Computed values

Task: estimate the EV93 result for Na2PbGeCl6 (space group R3).
Answer: average electron effective mass 1.05 m₀

Task: estimate the HISS result for TiAu2Zn (space group P4/mmm).
Answer: calculated bandgap 0.00 eV

Q: What does r²SCAN give for ZnIn2TiO6 (space group R3)?
A: The static dielectric constant κ is 20.3.

Q: What does r²SCAN give for Y₂Na₂S₂TeSe (space group Amm2)?
A: The average nearest-neighbor distance around Te (CN = 7) is 3.139 Å.

Task: estimate the SOGGA result for Li₂TlGaS₄ (space group I4̄).
Answer: calculated direct band gap 1.808 eV

Q: What does GGA-PBEsol give for Ru₃RhSn₈ (space group P422)?
A: The volume is 19.3 Å3/atom.

Task: estimate the r2SCAN-L result for MoPtAl₂ (space group P4/mmm) (-1% (001) biaxial strain).
Answer: DOS near E_F (about ±0.2 eV) 0.744 states/eV per atom, average electron speed at the Fermi level 2.907 10⁵ m/s, strain energy E_s 0.910 meV atom⁻¹ and average in-plane stress (tensile positive) -0.890 GPa

Task: estimate the MS2 result for AuAl (space group Pm3̄m).
Answer: DOS near E_F (about ±0.2 eV) 0.351 states/eV per atom and average electron speed at the Fermi level 10.46 10⁵ m/s

Measurements on BN (hexagonal (layered), P63/mmc) find a smallest direct gap of 6.42 eV (film, 300 K, photocurrent excitation spectroscopy).
Q: What does r²SCAN give for BN (space group F-43m) (+3.6% uniaxial strain along [001], other dimensions held)?
A: The calculated direct band gap is 9.212 eV.

Q: What does r²SCAN give for cesium hexafluorobromate(V) (space group R3̄m)?
A: The static dielectric constant κ is 6.1.

Q: What does WC give for NaLuSb₂O₆ (space group R3) (remark: doubtful: it relaxed to a cell whose proportions differ from the given one's by over 8%)?
A: The E_f is -1.93 eV/atom.

Q: What does HSE give for ScHfCu₄ (space group P4/mmm)?
A: The volume is 15.2 Å3/atom.

Task: estimate the GGA-PBEsol result for ordered Hf₀.₅Zr₀.₅N (space group P4/mmm).
Answer: intrinsic resistivity at 300 K 11.0 uOhm cm

Task: estimate the HSE12s result for MnCo₂Al (space group Fm3̄m) (remark: doubtful; without LO-TO splitting).
Answer: ω_max(Γ) 270 1/cm

Q: What does SevenNet-l3i5 (machine-learned potential) give for W2V2Ge3Si5 (space group P4mm)?
A: The lowest zone-center optical phonon frequency (negative if imaginary) is 77.00 1/cm.

As measured, unstrained ZrS3 (P21/m) has a highest zone-centre phonon of 530 cm⁻¹ (298 K, Ag mode, Raman).
Task: estimate the GFN1-xTB (tight binding) result for zirconium trisulphide (space group P2₁/m) (+1.5% strain applied along the [100] axis) (remark: doubtful: it relaxed to a cell whose proportions differ from the given one's by over 8%; without LO-TO splitting).
Answer: ω_max(Γ) 491 1/cm

Q: What does SCAN+rVV10 give for ZnAlGaSe₃Te (space group P1) (remark: doubtful: the cell isn't fully relaxed)?
A: The average electron effective mass is 0.19 m₀.

Q: What does r²SCAN give for HfPt₈ (space group I4/mmm)?
A: The DOS near E_F (about ±0.2 eV) is 0.880 states/eV per atom.

Q: What does GFN1-xTB (tight binding) give for WPtMo₂S₈ (space group P6̄m2) (remark: doubtful: it relaxed to a cell whose proportions differ from the given one's by over 8%)?
A: The volume is 17.2 Å3/atom.

Q: What does HSE give for Sc₂AlGaN₄ (space group C2/m) (-1.2% (001) biaxial strain)?
A: The calculated direct band gap is 2.871 eV.

Task: estimate the HSE result for Au3InSnBi (space group R3).
Answer: lowest zone-center optical phonon frequency (negative if imaginary) 29.92 1/cm

Q: What does r²SCAN give for BeZnSnSiP₄ (space group I4̄) (in the BeCdSnSiP₄ lattice)?
A: The lowest zone-center optical phonon frequency (negative if imaginary) is 113.6 1/cm, the ε_∞ (isotropic average) is 9.735 and the directionally averaged long-wavelength refractive index is 3.120.

Task: estimate the r2SCAN+SOC result for Sr₂CuZn (space group R3m).
Answer: E_f -0.15 eV/atom

Task: estimate the AM05 result for Ag₂SiS₃ (space group Cc) (-2% strain applied along the [010] axis).
Answer: strain energy E_s 1.544 meV atom⁻¹ and uniaxial stress (tension positive) -1.176 GPa